DFT results

| formula | space group | case | experiment | functional | remark | result |
|---|---|---|---|---|---|---|
| tetragonal HfO₄Ti | I4̄m2 | +2.4% equibiaxial strain in (001) | - | DFT (r2SCAN) | - | CBM effective mass 0.81 mₑ |
| calcite CaCO3 | R-3c | - | volume = 12.27 Å³/atom (diffraction) | DFT (PBEsol) | - | cell volume per atom 12.2 Å3/atom |
| h-O₃W | P6/mmm | - | volume = 14.99 Å³/atom (diffraction) | DFT (r2SCAN) | - | cell volume per atom 15.1 Å3/atom |
| trigonal N₂TaW | P3m1 | - | - | DFT (PBE) | - | length of lattice vector a 3.064 angstrom; cell parameter along the c axis 6.201 angstrom; crystallographic density Dx 12.94 g/cc; mean nearest-neighbour distance 1.978 angstrom; minimum first-shell distance around Ta 1.991 angstrom; first-shell Ta bond distance (max.) 2.088 angstrom |
| monoclinic C₂NbTa | Cm | - | - | DFT (PBE) | - | crystallographic density Dx 10.99 g/cc; mean nearest-neighbour distance 2.225 angstrom; length of lattice vector a 13.82 angstrom; length of lattice vector b 3.168 angstrom; cell parameter along the c axis 6.337 angstrom; β angle of the conventional unit cell 103.3 deg |
| tetragonal Ba₂O₆PbZr | P4/mmm | - | - | SevenNet-l3i5+D3(BJ) (machine-learned potential) | - | G_Hill 76.28 GPa; polycrystalline Young's modulus (Hill) 191.8 GPa; Poisson's ratio (Voigt–Reuss–Hill average) 0.257; longitudinal sound speed in the polycrystalline material 5.731 km/s; transverse acoustic velocity vT in polycrystalline form 3.275 km/s; elastic Debye temperature θD 433.4 K |
| tetragonal BInP₂ | P4̄m2 | - | - | WC | doubtful: the gap is so narrow that the bands may be crossed or inverted | computed Eg (direct) 0.450 eV |
| rhombohedral CdTe₂Zn | R3m | - | - | bond-order (force field) | - | elastic Debye temperature θD 191.4 K |
| cubic CuNiPdSn | F4̄3m | - | - | r2SCAN+rVV10 | - | N(E) within ~0.2 eV of EF 0.473 states/eV per atom; mean Fermi speed 7.443 10⁵ m/s |
| Li6LaYP4 | P2/m | - | - | DFT (PBE) | - | hole conductivity effective mass (directional harmonic mean) 0.427 mₑ |
| Al2GaP2As | P3m1 | - | - | MACE-MPA-0 (machine-learned potential) | - | formation enthalpy -0.52 eV/atom |
| tetragonal O₇RuSr₃Zr | I4mm | - | - | r2SCAN+D3(BJ) | - | formation enthalpy -2.87 eV/atom |
| trigonal Co₂Cu | P3̄m1 | - | - | DFT (PBE) | - | elastic tensor component C12 125.3 GPa; elastic tensor component C13 91.76 GPa; elastic tensor component C33 320.1 GPa; elastic tensor component C44 64.06 GPa; largest local magnetic moment (spin contribution) 1.631 Bohr magnetons; direction-averaged Drude plasma frequency 6.275 eV |
| tetragonal CaHfIrO₆Sr | I4̄ | - | - | DFT (PBEsol) | - | computed bandgap energy 0.00 eV |
| orthorhombic BN₂Sc | Pna2₁ | at 5 gigapascals | - | DFT (PBE) | - | cell volume per atom 9.0 Å3/atom |
| tetragonal MoSi₈VW₂ | P4/mmm | - | - | PET-OMat-S (machine-learned potential) | - | cell volume per atom 13.5 Å3/atom |
| monoclinic Hg₄SSeTe₂ | Cm | - | - | PET-MAD-S 1.6 (machine-learned potential) | - | K0 43 GPa |
| rhombohedral Cl₂CuLi | R3̄m | at 6 gigapascals | - | r2SCAN+D3(BJ) | - | hole conductivity effective mass (directional harmonic mean) 1.530 mₑ |
| hexagonal MoS₂Se₂W | P6̄m2 | ε_[11̄00] = -1%, uniaxial | - | DFT (LDA) | - | cell volume per atom 18.2 Å3/atom |
| Ca2TeSe | P4mm | P4mm order with 50% unlike pairs | - | DFT (PBEsol) | - | crystallographic density Dx 4.194 g/cc; mean nearest-neighbour distance 2.990 angstrom; length of lattice vector a 4.319 angstrom; cell parameter along the c axis 24.35 angstrom |
| orthorhombic Mo₃ReS₈ | Imm2 | +3.6% shear deformation between [001] and [010] | - | PBE+D3(BJ) | - | mean nearest-neighbour distance 2.391 angstrom; minimum first-shell distance around Mo 2.396 angstrom; first-shell Mo bond distance (max.) 2.441 angstrom |
| trigonal C₂SiSn | P3m1 | - | - | HSE06@PBE | - | computed bandgap energy 1.87 eV |
| monoclinic Al₄LiNa₃O₈ | C2 | - | - | MACE-MPA-0 (machine-learned potential) | - | K0 78 GPa |
| hexagonal CLi₄OTe₆ | P6̄2m | - | - | DFT (PBE) | - | crystallographic density Dx 4.809 g/cc; mean nearest-neighbour distance 2.388 angstrom; length of lattice vector a 6.422 angstrom; cell parameter along the c axis 7.940 angstrom; mean radius of the first coordination shell around the tellurium site 2.137 angstrom |
| monoclinic HfPtS₂Se₂ | P2/m | - | - | GW (G0W0 from PBE) | - | computed bandgap energy 1.15 eV |
| hexagonal MgO | P6₃mc | - | MgO (Fm-3m): volume = 9.35 Å³/atom (300 K, diffraction) | TPSS | - | cell volume per atom 12.1 Å3/atom |
| tetragonal Au₂CdSe₄Sn | I4̄2m | - | - | DFT (PBEsol) | - | crystallographic density Dx 7.213 g/cc; mean nearest-neighbour distance 2.584 angstrom; length of lattice vector a 6.027 angstrom; cell parameter along the c axis 11.93 angstrom; ⟨d⟩ from the Au site to its 4 NNs 2.566 angstrom |
| tetragonal AlLa₂O₆Sc | P4/mmm | at 8 gigapascals | - | DFT (PBE) | - | hole conductivity effective mass (directional harmonic mean) 0.753 mₑ |
| orthorhombic As₂Ga₅P₃ | Imm2 | - | - | GFN1-xTB (tight binding) | - | cell volume per atom 23.0 Å3/atom |
| tetragonal Ba₂O₆TiZr | P4/mmm | ε_[001] = +3%, uniaxial | - | DFT (PBEsol) | doubtful | hole conductivity effective mass (directional harmonic mean) 1.417 mₑ |
| orthorhombic F₉InMnTl₄ | Pmc2₁ | - | - | PBE+U | - | formation enthalpy -2.41 eV/atom |
| monoclinic Co₂Fe₅Ni₃ | P2/m | - | - | SCAN | - | net magnetization 1.90 μ_B/atom |